Simulation summary

When In3Ga2AlAs6 [C222] is calculated with DFT-HSE06, the calculated bandgap is 0.92 eV. When CuSnBi [P63mc] is calculated with HISS, the calculated bandgap is 0.00 eV. When VNi5 [P4/mmm] is calculated with DFT (LDA), the calculated bandgap is 0.00 eV. When Nb3Zn [Pm-3m] (lattice parameters set to Zr3Zn values) is calculated with PBEsol+DMFT, the calculated bandgap is 0.00 eV. When Zn4SeS2Te [Cm] (uniaxial [100] strain of +3.6%) is calculated with DFT-HSE06, the calculated bandgap is 1.53 eV. We ran DFT-HSE06 on HfMnAu4 [P4/mmm] (P = 4 GPa) and found that its calculated bandgap is 0.00 eV. We ran DFT-HSE06 on LiC2N2Br [C2/m] and found that its calculated bandgap is 6.52 eV. We ran DFT-HSE06 on ScAgSSe [R3m] and found that its calculated bandgap is 1.95 eV. We ran r2SCAN0 on Mg2Si2P3Sb [C2] and found that its calculated bandgap is 2.42 eV. We ran PBEsol+D3 on Al4SiGe3P4 [Cm] ((001) plane strained biaxially by +2%, remaining dimensions unchanged) and found that its calculated bandgap is 0.44 eV. When Sr3CaTe4 [Cmmm] is calculated with DD-RSH-CAM+SOC, the calculated bandgap is 2.53 eV. We ran DFT-HSE06 on Si3C [P63mc] (lattice parameters set to Ge3C values) and found that its calculated bandgap is 0.00 eV. When In2SbSe [P4/mmm] is calculated with DFT-r2SCAN, the calculated bandgap is 0.00 eV. When ScHf3N2S2 [P3m1] is calculated with DFT-HSE06, the calculated bandgap is 0.00 eV. When Cu2Au [Immm] is calculated with DFT-HSE06, the calculated bandgap is 0.00 eV. When Mg3CdTe4 [P-4m2] is calculated with SG4, the calculated bandgap is 1.85 eV. Experiment gives Mg3CdTe4 (alloy, F-43m) a band gap of 2.8 eV (film). When Na2ZnSiS4 [I-4] is calculated with DFT-r2SCAN, the calculated bandgap is 3.89 eV. When Ca2TeO [P4/mmm] is calculated with DFT-r2SCAN, the calculated bandgap is 1.88 eV. When HfAg2Zn [Fm-3m] is calculated with DFT-HSE06, the calculated bandgap is 0.00 eV. We ran SCAN on LiBeAs [P4/nmm] and found that its calculated bandgap is 1.35 eV. We ran DFT-HSE06 on CdAl2Te4 [P-42m] (on the lattice of ZnAl2Te4) and found that its calculated bandgap is 2.20 eV. We ran DFT-r2SCAN on TiAuAl [F-43m] (lattice parameters set to HfAuAl values) and found that its calculated bandgap is 0.74 eV. We ran DFT-r2SCAN on BaCd5 [P6/mmm] and found that its calculated bandgap is 0.00 eV. We ran evGW@r2SCAN on MgInAlO4 [R3m] and found that its calculated bandgap is 5.42 eV. We ran HSE12 on SrPtZn [P63/mmc] and found that its calculated bandgap is 0.00 eV. We ran DFT-HSE06 on K2BaMgP2 [P-4m2] and found that its calculated bandgap is 1.14 eV. When CdZnTe2 [R3m] is calculated with HISS, the calculated bandgap is 2.04 eV. We ran DD-PBE0 on SrPtO3 [P63mc] and found that its calculated bandgap is 4.32 eV. When Mg3MoP4 [Pmn21] (+1% uniaxial strain along [100]) is calculated with DFT-PBEsol, the calculated bandgap is 0.69 eV. We ran BEEF-vdW on Mn3CoSn8 [P422] and found that its calculated bandgap is 0.00 eV. We ran evGW0@PBEsol on MgAl2TiO6 [R3] and found that its calculated bandgap is 6.69 eV. When PbZn3Se2Te2 [Amm2] (on the lattice of PbCd3Se2Te2) is calculated with GW (G₀W₀@HSE06), the calculated bandgap is 1.88 eV.